AM05 predicts that Co₃Ir in Pmm2, orthorhombic has a DOS near E_F (about ±0.2 eV) of 1.152 states/eV per atom, an average Fermi velocity of 2.688 10⁵ m/s, a DOS spin polarization near E_F of -7.64 % and a largest single-site spin moment (m_max) of 1.710 Bohr magnetons.
In experiments on NbN (Fm-3m), the volume is 10.52 Å³/atom (diffraction). DFT (PBEsol) gives cubic NbN a mean atomic volume of 10.5 Å3/atom.
DFT (PBEsol) predicts that Ga2AlN3 in P3m1 (-1% uniaxial strain along [11-20]) has a mean ε_trans of 0.244 %.
DFT (PBEsol) gives CoNi₂Si₆ in P3̄m1, trigonal (uniaxial [0001] strain of +1.2%) (remark: doubtful) an elastic strain energy of 1.703 meV atom⁻¹.
DFT (PBEsol) gives ordered Ti₀.₅Hf₀.₅O₂ in Pnc2, orthorhombic a calculated lowest direct band-gap energy E_dir of 3.159 eV.
PBE+U predicts that ordered CuTa₀.₅Nb₀.₅O₃ in R3, rhombohedral has an average electron effective mass of 0.67 m0.
MACE-MPA-0 (machine-learned potential) predicts that ScCdInO₄ in Imma, orthorhombic has a lowest zone-center optical phonon frequency (negative if imaginary) of 89.03 cm-1.
HSE06@PBE predicts that ordered ZnS₀.₅Se₀.₅ in R3m, rhombohedral (at 3 GPa) has a calculated lowest direct band-gap energy E_dir of 2.770 eV.
PBE+D3 gives ordered Mg₀.₄Cd₀.₂Zn₀.₄S in R3m, rhombohedral (remark: doubtful: it includes the strain energy of another functional's geometry) an enthalpy of formation of -1.07 eV per atom.
optB88-vdW gives TiSiC₂ in P3m1, trigonal (under biaxial strain of -1.5% in the (0001) plane) a calculated lowest direct band-gap energy E_dir of 1.347 eV.
HSE06 hybrid DFT gives La₂Si₂O₇ in Fd3̄m, cubic (uniaxial [001] strain of -2.4%) a calculated electronic band gap of 5.51 eV.
r2SCAN+rVV10 predicts that AuH₄CoO₄ in P1̄, triclinic (remark: doubtful) has a DOS near E_F (about ±0.2 eV) of 0.203 states/eV per atom and a DOS spin polarization near E_F of 79.56 %.
PET-MAD-S 1.6 (machine-learned potential) predicts that ordered Ba₀.₅Ca₀.₅AuSi in Pmm2, orthorhombic has a mean atomic volume of 24.8 Å3/atom.
DFT (PBEsol) gives InAuAl₂P₄ in Pmm2, orthorhombic a DOS near E_F (about ±0.2 eV) of 0.347 states/eV per atom.
PET-OMat-S (machine-learned potential) gives NbW in Cmmm, orthorhombic (uniaxial [010] strain of -1.5%) a mean atomic volume of 17.0 Å3/atom.
GW (G0W0@PBE) predicts that TlGeI₃ in R3m, rhombohedral has a calculated lowest direct band-gap energy E_dir of 1.439 eV.
revPBE+D3 predicts that ordered Ga₀.₅Al₀.₅N in R3̄m, rhombohedral (under biaxial strain of -2% in the (0001) plane) has a mean atomic volume of 8.6 Å3/atom.
PET-MAD-S 1.6 (machine-learned potential) predicts that NaLaZr₂O₆ in Imm2, orthorhombic (uniaxial [010] strain of +2%) has a mean atomic volume of 13.6 Å3/atom.
In experiments on LiNbO3 (R3c), the smallest direct gap is 4.12 eV (optical absorption). GW (G0W0@PBE) gives LiNbO3 in R3m (remark: doubtful: differences from other cells or methods may come from unequal k-meshes, smearings or other settings) a calculated lowest direct band-gap energy E_dir of 5.354 eV.
HSE06 hybrid DFT predicts that CsTlP2S6 in Imm2 has a calculated lowest direct band-gap energy E_dir of 2.726 eV.
MACE-MPA-0 (machine-learned potential) gives Hf₄CdAlC₂ in P6̄m2, hexagonal a c44 of 66.20 GPa.
DFT (PBEsol) gives ordered Mg₀.₂₅Cd₀.₂₅Zn₀.₅O in P3m1, trigonal (under biaxial strain of +0.75% in the (0001) plane) an average electron effective mass of 0.14 m0.
SevenNet-0 (machine-learned potential) predicts that ordered Si₀.₅Ge₀.₅ in P3m1, trigonal has a mean atomic volume of 22.0 Å3/atom.
Experimentally, ZrAl2 (P63/mmc) has a formation enthalpy of -40.8 kcal/mol, or -0.59 eV/atom (298 K). DFT-LDA gives ZrAl2 in Fd-3m an enthalpy of formation of -0.55 eV per atom.